MACE-MPA-0 (machine-learned potential) gives cubic intermetallic TaIrAgAl (F-43m, no. 216) a volume of 16.2 Å³ per atom.
r²SCAN gives orthorhombic intermetallic TaVW₆ (Cmmm, no. 65) a volume of 15.8 Å³ per atom.
MACE-MPA-0 (machine-learned potential) predicts that rhombohedral Pb₄SnS₄Te (R3m, no. 160) has a volume of 28.4 Å³ per atom.
PET-OMat-S (machine-learned potential) predicts that rhombohedral intermetallic CoPd₃ (R-3m, no. 166) has a volume of 14.4 Å³ per atom.
SCAN+rVV10 predicts that orthorhombic tantalum boride Ta₃B₄ (Immm, no. 71) (+1.2% (001) biaxial strain) has a volume of 10.4 Å³ per atom. In experiments on unstrained Ta3B4 (Immm), the volume is 10.30 Å³/atom (diffraction).
r²SCAN+D3(BJ) predicts that monoclinic TiSnSSe₃ (Cm, no. 8) has a volume of 23.9 Å³ per atom.
r²SCAN predicts that monoclinic intermetallic BaAgNiAl₅ (C2/m, no. 12) (uniaxially strained by -0.75% along [010]) has a volume of 19.4 Å³ per atom.
Stillinger-Weber (force field) predicts that rhombohedral ordered Cd₀.₄Hg₀.₆Se (R3m, no. 160) has a volume of 28.0 Å³ per atom.
r²SCAN+D3(BJ) gives tetragonal intermetallic AgIn₅ (I4/mcm, no. 140) a volume of 24.3 Å³ per atom.
MS-PBEl predicts that hexagonal sodium aluminum oxide NaAlO₂ (P6₃/mmc, no. 194) has a volume of 11.4 Å³ per atom.
rev-vdW-DF2 gives Mo2Re2SSe7 (Cm) (-1.6% uniaxial strain along [001]) a volume of 20.0 Å³ per atom.
rev-vdW-DF2 gives monoclinic Re₃SSe₅ (Cm, no. 8) a volume of 20.0 Å³ per atom.
r²SCAN+D3(BJ)-ATM predicts that monoclinic C₁₆H₈Br₈GaS₄Se₈ (C2/c, no. 15) (uniaxially strained by +0.5% along [001]) has a volume of 19.0 Å³ per atom. In experiments on unstrained C16H8Br8GaS4Se8 (C2/c), the volume is 19.03 Å³/atom (293 K, diffraction).
GGA-PBEsol gives rhombohedral SrB₂S₄ (R-3, no. 148) a volume of 21.8 Å³ per atom. In experiments on it, the volume is 21.93 Å³/atom (diffraction).
rigid-ion Morse (force field) predicts that Mg14Si5O24 (Pbam) (+1% biaxial strain in the (001) plane) has a volume of 10.2 Å³ per atom. Experiment gives unstrained Mg14Si5O24 (Pbam) a volume of 9.72 Å³/atom (diffraction).
PET-OMat-S (machine-learned potential) predicts that hexagonal iron aluminum germanide Fe₃AlGe₂ (P6/mmm, no. 191) has a volume of 14.4 Å³ per atom.